Computed values

TaNbNi$_2$Al$_4$ in Cm, under 5 GPa pressure by PBEsol → volume 14.0 Å^3/atom
NaLaHf2Se6 in Amm2 by MACE-MPA-0 (machine-learned potential) → volume 28.3 Å^3/atom
Cs$_2$NaCl$_3$ in P$\bar{3}$m1 by PBE → volume 37.2 Å^3/atom
AlCu in P$\bar{6}$m2 by PBE → volume 13.8 Å^3/atom; vs experiment: AlCu (C2/m): volume = 14.03 Å³/atom (diffraction)
FeGeO3 in C2/c, -1.5% biaxial strain in the (001) plane by PET-OMat-S (machine-learned potential) (remark: doubtful: it relaxed to a cell whose proportions differ from the given one's by over 8%) → volume 11.7 Å^3/atom; vs experiment: unstrained FeGeO3 (C2/c): volume = 11.36 Å³/atom (diffraction)
Li$_3$Na in Fm$\bar{3}$m by LDA → volume 22.5 Å^3/atom
TiRuTe in F-43m, +4.5% biaxial strain in the (111) plane by PET-OMAD-S (machine-learned potential) → volume 19.5 Å^3/atom
VWGe$_2$Si$_2$ in P4/mmm, +1% (001) biaxial strain by SevenNet-0 (machine-learned potential) → volume 14.3 Å^3/atom
SnSiO$_4$ in I4$_1$/amd by MACE-MPA-0 (machine-learned potential) → volume 11.0 Å^3/atom
wurtzite aluminum arsenide in P6$_3$mc by r2SCAN+D3(BJ) → volume 22.6 Å^3/atom; vs experiment: AlAs (F-43m): volume = 22.67 Å³/atom (diffraction)
Ba$_2$Pd$_4$PGe$_3$ in P4mm by PET-OMat-S (machine-learned potential) → volume 21.2 Å^3/atom
In$_8$P$_3$As$_5$ in Pm, -2% (001) biaxial strain by GFN1-xTB (tight binding) → volume 26.9 Å^3/atom